DFT results

| Formula | Space group | System | Functional | Remark | Result | expt. |
|---|---|---|---|---|---|---|
| KNa$_2$Li(SO$_4$)$_2$ | C2/c | - | DFT (r2SCAN) | - | atomic volume 12.0 Å³ per atom | - |
| potassium difluoroiodate | Pca2$_1$ | - | r2SCAN+rVV10 | - | density ρ 3.91 g/cm3; energy relative to competing phases 11 meV/atom; energy of cohesion 3.23 eV atom⁻¹ | - |
| In2Te3 | Cc | - | r2SCAN+rVV10 | - | density ρ 5.63 g/cm3; energy relative to competing phases 7 meV/atom; energy of cohesion 2.97 eV atom⁻¹ | In2Te3 (F-43m): density = 5.8 g/cm³, cohesive energy = 2.72 eV per atom (heats of formation) |
| InMo6S8 | R-3 | - | r2SCAN, for the best-conducting or the mean polarisation | above a zero of ε1 at 0.38 eV that is too damped to count | lowest plasmon energy (best-conducting or mean polarization) 21.97 eV | - |
| NbH | Cmme | - | DFT (r2SCAN) | - | atomic volume 10.4 Å³ per atom | - |
| Sc2TcAg | P4/mmm | - | DFT (r2SCAN) | - | total magnetic moment per atom 0.00 μB/atom | - |
| GaGe$_4$Si$_3$ | P-43m | NM calculation | DFT (r2SCAN) | - | formation enthalpy 0.07 eV atom⁻¹ | - |
| YZr$_2$TaO$_8$ | Fmm2 | - | DFT (r2SCAN) | - | density ρ 6.80 g/cm3; energy of cohesion 7.46 eV atom⁻¹ | - |
| KMgHF$_2$ | P4/mmm | - | the Bethe-Salpeter equation (on r2SCAN's bands) | - | Bethe-Salpeter binding energy E$_b$ of the first singlet exciton 1.512 eV; energy of the first bright exciton relative to the lowest singlet exciton 0.000 meV; total oscillator strength of the first bright excitonic transition 7.04 per nm³; oscillator strength of the first bright exciton along its strongest polarization direction 21.1 per nm³; ΔE$_{ST}$ 1058.4 meV | - |
| YPt$_2$B | P6$_2$22 | - | DFT (r2SCAN) | - | r2SCAN electron-phonon resistivity at 300 K in the lowest-resistivity direction 42.83 micro-ohm cm; ratio of the largest to the smallest principal resistivity calculated with r2SCAN 2.32; electrical resistivity due to phonon scattering at 77 K, calculated with Ziman's formula and the r2SCAN functional 12.03 micro-ohm cm; phonon-limited temperature coefficient of resistivity α (300 K) 0.382 % per K; Drude mean free time of electrons at 300 K from the r2SCAN functional 27.1 fs; plasma energy ħω_p (r2SCAN) 1.62 eV | - |
| N2S3O | Cc | - | r2SCAN+D4 | - | formation enthalpy 0.11 eV atom⁻¹ | - |
| HgCrO4 | Cmcm | - | DFT (r2SCAN) | - | atomic volume 15.0 Å³ per atom | - |
| palladium hydride | P3m1 | - | DFT (r2SCAN) | - | density ρ 9.82 g/cm3; energy relative to competing phases 29 meV/atom; energy of cohesion 3.30 eV atom⁻¹; DOS(E$_F$) 0.22 per eV per atom | PdH (Fm-3m): cohesive energy = 3.29 eV per atom |
| RbCdScSe$_3$ | Cmcm | - | r2SCAN+rVV10 | - | atomic volume 27.7 Å³ per atom | - |
| spinel cadmium gallate | Fd-3m | - | DFT (r2SCAN) | - | density ρ 6.57 g/cm3; energy relative to competing phases -12 meV/atom; energy of cohesion 4.45 eV atom⁻¹ | density = 6.62 g/cm³ (spinel, X-ray density) |
| KBiTe2 | R-3m | - | DFT (r2SCAN) | - | CBM effective mass 0.19 mₑ | - |
| Pb$_2$Sn$_2$S$_3$I$_2$ | P-3m1 | - | r2SCAN+rVV10 | - | total magnetic moment per atom 0.00 μB/atom | - |
| CsAlH$_5$As$_3$O$_{12}$ | Cc | - | GW (G0W0@r2SCAN) | - | theoretical VBM–CBM gap 7.26 eV | - |
| Rb$_2$CdGe$_4$ | Imm2 | - | r2SCAN, of the electrons alone, at long wavelengths | - | double refraction 1.009; refractive index 2.544 | - |
| lead tetrabromide | C2/m | - | DFT (r2SCAN) | - | atomic volume 38.0 Å³ per atom | - |
| ThAl$_2$C$_2$ | P6$_3$/mmc | - | vdW-DF3-opt2 | - | total magnetic moment per atom 0.00 μB/atom | - |
| LiBiO$_2$ | Ibam | - | DFT (r2SCAN) | - | conduction-band density of states effective mass 1.72 mₑ; m*$_e$ along the lightest axis 0.19 mₑ; vertical energy gap from the conduction band edge to the next band up 0.14 eV; hole density-of-states effective mass 3.47 mₑ; smallest principal effective mass of holes 0.50 mₑ; splitting between the top two valence bands at the VBM 0.34 eV | - |
| copper(I) chloride | P4$_2$/ncm | - | DFT (r2SCAN) | - | atomic volume 22.5 Å³ per atom | CuCl (P63mc): volume = 21.25 Å³/atom (diffraction) |
| LiNb$_2$O$_4$ | Pmma | - | DFT (r2SCAN) | - | formation enthalpy -2.58 eV atom⁻¹ | - |
| LiAs$_2$PO$_7$ | P2$_1$ | - | DD-r2SCANH with spin-orbit coupling | - | theoretical VBM–CBM gap 7.33 eV | - |
| Lu$_2$BiO$_2$ | I4/mmm | - | r2SCAN+rVV10, for the best-conducting or the mean polarisation | - | lowest plasmon energy (best-conducting or mean polarization) 2.36 eV | - |
| LiIn$_2$PS$_2$ | P-4m2 | - | r2SCAN+rVV10 with independent particles and r2SCAN+rVV10's gap, where absorption reaches 1 per μm | - | E(α = 1 μm⁻¹) 1.63 eV | - |
| In3AsSe2S | Pmn21 | - | HSE06+D3 | - | total magnetic moment per atom 0.00 μB/atom | - |
| ScHfNi$_2$H$_6$ | Amm2 | - | DFT (PBEsol) | - | αK_T (PBEsol, 300 K) 3.84 MPa/K | - |
| LiCuAl2 | P4/mmm | - | DFT (r2SCAN) | - | total magnetic moment per atom 0.00 μB/atom | - |
| SrLuS$_2$ | R-3m | - | DFT (r2SCAN) | - | total magnetic moment per atom 0.00 μB/atom | - |
| K2Ag3BH4 | R3 | - | r2SCAN+rVV10 | - | smallest eigenvalue of the plasma frequency tensor 0.47 eV; α$_{sol}$ (flat surface) 37 %; −Re(ε)/Im(ε) at a wavelength of 633 nm 4.33; reflectivity at 633 nm 68 %; light transmittance τ$_v$ of a layer of thickness 10 nm under daylight illumination 90 %; difference in reflectivity between polarization directions at a wavelength of 633 nm 77 points | - |